{"formula": "Sn2SSeTe2", "sg": "P3m1", "case": "Cl substituting for Te (site 1 of 2), substitution level 1/8", "xc": "r2SCAN+rVV10", "remark": "doubtful: it includes the strain energy of another functional's geometry", "energy of substitution [eV]": -1.5}
{"formula": "Heusler InMnNi2(110) slab", "case": "8.6-Å-thick slab", "xc": "LDA", "surface energy [J/m²]": 2.0}
{"formula": "Zr2Sn2S7Se", "sg": "P3m1", "case": "Sb substituting for Sn (site 1 of 2), 25% Sb", "xc": "PBE+D3(BJ)", "remark": "doubtful", "net spin magnetisation per cell [Bohr magnetons]": 0.225, "highest spin moment of any atom [Bohr magnetons]": 0.049}
{"formula": "β-tin-type indium antimonide", "case": "Hg substituting for In, biaxial ε∥ = -1% on (001), 25% Hg", "xc": "PBEsol", "lattice constant a [Å]": 5.750, "c-axis lattice parameter [Å]": 3.161, "average of the 6 shortest interatomic distances from the doping site [Å]": 3.023, "volume change per atom [%]": -0.973}
{"formula": "monoclinic indium monoselenide", "case": "2D sheet, 3 layers thick", "xc": "HSE06@PBE", "VBM depth below vacuum [eV]": 5.8}
{"formula": "MnSb", "sg": "P63/mmc", "case": "(11-20) surface, 8.0 Å film", "xc": "PBEsol", "average nearest-neighbor distance ⟨dNN⟩ [Å]": 2.651, "film thickness measured between the outermost atomic centers [Å]": 6.202, "shortest nearest-neighbor distance [Å]": 2.643}
{"formula": "B20 cobalt monogermanide", "case": "neutral Co vacancy defect, Ge-rich limit, 32-atom supercell", "xc": "PBEsol", "E_f [eV]": 0.2}
{"formula": "vaesite (nickel disulfide)", "case": "Co substituting for Ni, substitution level 1/8", "xc": "PBEsol", "lattice constant a [Å]": 5.504, "average of the 6 shortest interatomic distances from the doping site [Å]": 2.265, "volume change per atom [%]": -0.895}
{"formula": "InGaSb2", "sg": "Pmn21", "xc": "mBJ", "calculated energy band gap [eV]": 0.2, "measured": "Ga0.5In0.5Sb (alloy, F-43m): band gap = 0.34 eV"}
{"formula": "TiCo2NiSi5", "sg": "Imm2", "case": "neutral B interstitial, 36-atom cell, from the pure elements", "xc": "PBEsol", "E_f [eV]": 0.9}
{"formula": "Cu5MgS6", "sg": "Cm", "case": "Al substituting for Cu (site 1 of 5), x_Al = 6.67%", "xc": "PBE", "lattice constant a [Å]": 14.07, "b [Å]": 3.740, "c-axis lattice parameter [Å]": 8.952, "average of the 4 shortest interatomic distances from the doping site [Å]": 2.294, "volume change per atom [%]": 0.866}
{"formula": "Pb2GeSiO8", "sg": "C2/m", "xc": "LDA", "volume [Å³/atom]": 11}
{"formula": "half-Heusler BiCoZr", "case": "Pb substituting for Bi, substitution level 1/8", "xc": "PBEsol", "calculated widest DOS gap near the Fermi level EF [eV]": 0.937, "calculated E_LUMO − E_HOMO [eV]": 0.000}
{"formula": "cubic aluminum phosphide(110) slab", "case": "9.7-Å-thick slab", "xc": "PBE+D3", "calculated min. direct gap [eV]": 1.318, "measured": "bulk AlP (zincblende, F-43m): smallest direct gap = 3.63 eV (4 K, optical)"}
{"formula": "W2SSe3", "sg": "P3m1", "case": "Bi substituting for S, substitution level 1/4", "xc": "LDA", "remark": "doubtful", "net spin magnetisation per cell [Bohr magnetons]": 0.000, "highest spin moment of any atom [Bohr magnetons]": 0.000}
{"formula": "Al2InP2As(11-20) slab", "sg": "P3m1", "case": "8.0-Å-thick slab", "xc": "PET-MAD-S 1.6 (machine-learned potential)", "surface energy [J/m²]": 0.8}
{"formula": "HgZnSeTe", "sg": "P3m1", "xc": "r2SCAN", "lattice constant a [Å]": 4.339, "c-axis lattice parameter [Å]": 7.116}
{"formula": "MgCdZnTe3", "sg": "P3m1", "case": "In substituting for Zn, 1 in 4", "xc": "r2SCAN", "remark": "doubtful: the moment doesn't fit the electron count, so bands are partly filled on this k-mesh", "net spin magnetisation per cell [Bohr magnetons]": 0.667, "highest spin moment of any atom [Bohr magnetons]": 0.148}
{"formula": "ZnS", "sg": "Cm", "case": "neutral S vacancy (site 4 of 7), 42-atom cell, Zn-rich", "xc": "PBEsol", "E_f [eV]": 2.0}
{"formula": "Ru2NbTi(110) slab", "sg": "Fm-3m", "case": "4.4-Å-thick slab", "xc": "LDA", "WF [eV]": 4.6}
{"formula": "Zn3SiSe", "sg": "P3m1", "case": "2D sheet, 3 layers thick", "xc": "r2SCAN+D3(BJ)", "average DOS within approximately ±0.2 eV of the Fermi level [states/eV per atom]": 0.161}
{"formula": "WTaS3Se", "sg": "P3m1", "case": "P substituting for S (site 1 of 3), x_P = 8.33%", "xc": "r2SCAN+D3(BJ)", "average DOS within approximately ±0.4 eV of the Fermi level [states/eV per atom]": 0.325}
{"formula": "demicheleite-(Br) (bismuth sulfobromide)", "case": "Hf substituting for Bi, substitution level 1/8", "xc": "r2SCAN+D3(BJ)", "lattice constant a [Å]": 7.997, "b [Å]": 4.033, "c-axis lattice parameter [Å]": 10.08, "average of the 5 shortest interatomic distances from the doping site [Å]": 2.652, "volume change per atom [%]": -1.402}
{"formula": "1T-germanium diiodide", "case": "2D sheet, 3 layers thick", "xc": "rev-vdW-DF2", "calculated energy band gap [eV]": 2.0, "measured": "bulk GeI2 (P-3m1): band gap = 2.59 eV (optical measurement)"}
{"formula": "FeTeS(100) slab", "sg": "Pmn21", "case": "7.2-Å-thick slab", "xc": "PBEsol", "remark": "doubtful", "surface energy [J/m²]": 1.1}
{"formula": "NbS2Cl2", "sg": "C2/m", "xc": "PBE+D3(BJ)", "lattice constant a [Å]": 6.209, "b [Å]": 11.07, "c-axis lattice parameter [Å]": 6.598, "measured": "a = 6.278, b = 11.091, c = 6.693 Å (crystal structure determination, on the paper's own axes)"}
{"formula": "Pb3S2Se", "sg": "P-3m1", "xc": "PBEsol", "lattice constant a [Å]": 4.212, "c-axis lattice parameter [Å]": 10.33, "calculated density [g/cc]": 7.999, "average nearest-neighbor distance ⟨dNN⟩ [Å]": 2.967, "shortest nearest-neighbor distance [Å]": 2.953}
{"formula": "Sr2AsH", "sg": "P4/mmm", "case": "neutral As vacancy defect, 32 atoms per supercell", "xc": "PBEsol", "mean outward relaxation of the nearest neighbours around the defect [Å]": 0.081, "max. displacement of host atoms [Å]": 0.081}
{"formula": "InSc3N4(010) slab", "sg": "C2/m", "case": "4.8-Å-thick slab", "xc": "PET-OMAD-S+D3(BJ) (machine-learned potential)", "surface energy [J/m²]": 3.3}
{"formula": "cesium silver bismuth bromide", "sg": "Fm-3m", "xc": "PBE", "calculated energy band gap [eV]": 1.2, "measured": "band gap = 2.05 eV (cubic double perovskite, powder, UV-Vis absorption)"}
{"formula": "IrTiO4", "sg": "Cmmm", "xc": "PBE", "average DOS within approximately ±0.2 eV of the Fermi level [states/eV per atom]": 0.394, "polycrystalline shear modulus in the Voigt-Reuss-Hill approximation [GPa]": 97.96, "Young's modulus E in the Hill approximation [GPa]": 258.8}
{"formula": "FeMgB4", "sg": "P6/mmm", "case": "Li substituting for Mg, substitution level 1/4", "xc": "PBE", "energy of substitution [eV]": -0.1}